First-principles data

In the lab, ZnTe (P63mc) shows a band gap of 2.3 eV (nanostructure, micro-photoluminescence of single nanowires at room temperature). According to RPBE+D3, the (10-10) surface of wurtzite ZnTe (P63mc) (11.3 Å film) has a calculated minimum vertical band gap of 1.684 eV.
According to optB88-vdW, a sheet of NbWS4 (Pmma) (1 layer) has a density of states within about 0.2 eV of the Fermi energy of 0.490 states/eV per atom.
At the PBE level, a substitutional Mo impurity at the Hf site in HfZrCN (#156) (1 in 9) shows a density of states within about 0.4 eV of the Fermi energy of 0.312 states/eV per atom.
According to PET-OMAD-S (machine-learned potential), neutral antisite Mo on the Se sublattice (next to 3 Mo) in TiMoS3Se (#156) (36-atom cell, from the pure elements) (remark: doubtful: it includes the strain energy of another functional's geometry) has a formation enthalpy of 3.5 eV.
At the PBE level, C54-TiSi2 (010) (8.3 Å film) shows an average distance from each atom to its closest neighbor of 2.515 Å, a distance between the top and bottom atomic planes of the slab of 7.167 Å and a closest atom–atom distance of 2.502 Å.
According to PBE+D3(BJ), a nanosheet of InTaS2Se2 (#6) (2 layers) (remark: doubtful) has an E_vac − E_CBM of 5.5 eV.
According to LDA (VWN), δ′-NbN (#194) has a density of states within about 0.2 eV of the Fermi energy of 0.201 states/eV per atom and a mean Fermi speed of 4.781 10⁵ m/s.
According to MACE-MPA-0 (machine-learned potential), Nb5VN6 (#174) has a formation enthalpy of -0.9 eV per atom.
According to PBE, the (100) surface of BAl2P2As (Imm2) (5.5 Å film) has an E_vac − E_VBM of 5.3 eV.
At the PBEsol level, HfZr2Si3O12 (#3) shows a formation enthalpy of -3.0 eV per atom.
According to LDA, Zr4Co2FeNiIn2 (Amm2) has a density of states within about 0.4 eV of the Fermi energy of 0.896 states/eV per atom.
At the LDA level, HgMg3S2Se2 (11-20) (#156) (8.3 Å film) (remark: doubtful: it includes the strain energy of another functional's geometry) shows a surface energy per unit area of 0.6 J/m^2.
At the BLYP level, a substitutional Ta impurity at the W site in WReO6 (#123) (1 in 4) (remark: doubtful: it includes the strain energy of another functional's geometry) shows a substitution energy of -1.6 eV.
At the PBEsol level, GaNb4Se8 (001) (#216) (10.4 Å film) shows a density of states within about 0.2 eV of the Fermi energy of 0.402 states/eV per atom.
At the HSE06@PBE level, ordered Ba0.5Sr0.5O2 (100) (#31) (5.1 Å film) shows an E_vac − E_VBM of 4.7 eV.
According to PBE, the (100) surface of MnSTe (Pca21) (5.9 Å film) (remark: doubtful: it includes the strain energy of another functional's geometry) has a surface energy per unit area of 0.0 J/m^2.